ordered Sn₀.₂Si₀.₈C (R3m); r²SCAN+D3(BJ); formation energy -0.04 eV per atom
NbZr₂CN₂ (P-3m1); revTPSS; formation energy -1.35 eV per atom
cubic lead titanate, initialized in Pm-3m symmetry; rVV10 (remark: doubtful: it includes the strain energy of another functional's geometry); formation energy -2.54 eV per atom; vs experiment: PbTiO3 (macedonite, P4mm): formation enthalpy = -1198.7 kJ/mol (298.15 K)
MgCaF₄ (P4/mmm); DFT (PBE); formation energy -3.61 eV per atom
InAlO₃ (R-3c); SevenNet-0 (machine-learned potential); formation energy -2.21 eV per atom
β-Si3N4 (P63/m), started as P63; SevenNet-l3i5 (machine-learned potential); formation energy -1.14 eV per atom; vs experiment: formation enthalpy = -1.226 eV/atom (powder, 298.15 K, fluorine combustion calorimetry)
ordered In₀.₈Ga₀.₂Sb (Imm2); PET-OMAD-S (machine-learned potential); formation energy -0.08 eV per atom
ordered Si₀.₂₅Ge₀.₇₅ (P-4m2); LAK; formation energy 0.03 eV per atom
WMnSi₂ (Amm2); r²SCAN+rVV10 (remark: doubtful: it includes the strain energy of another functional's geometry); formation energy 0.03 eV per atom
PtLi (P2₁3); r2SCAN meta-GGA; formation energy -0.41 eV per atom
copper indium sulfide (CuInS₂) (R3m); PET-MAD-S 1.6+D3(BJ) (machine-learned potential); formation energy -0.63 eV per atom; vs experiment: CuInS2 (I-42d): formation enthalpy = -222 kJ/mol (give or take 0.034, from 902 to 1,110 K, by Knudsen-cell mass spectrometry)
Ag3Cu3Sn2 (Pmm2); DFT (PBEsol); formation energy 0.02 eV per atom
SnIn₃Ag₃Sb (Pm); DFT (PBE); formation energy 0.03 eV per atom
ordered Ge₀.₅Si₀.₅O₂ (P321); DFT-LDA (remark: doubtful: it includes the strain energy of another functional's geometry); formation energy -2.48 eV per atom
MgTa11Si8 (P4/m); DFT (PBE); formation energy -0.52 eV per atom
lead(II) oxide (PbO), two-dimensional structure; r2SCAN meta-GGA; formation energy -1.31 eV per atom